Simulation summary

HSE06+D3 gives Te2Se in R3m a calculated lowest direct band-gap energy E_dir of 1.112 eV.
HSE predicts that CdTiO3 in #62 (uniaxially strained by +1.6% along [001], zero transverse strain) has a calculated lowest direct band-gap energy E_dir of 3.648 eV and a 50th-percentile optical transition energy of 6.794 eV. Experiment gives unstrained CdTiO3 (Pnma) a band gap of 2.8 eV (powder, diffuse reflectance).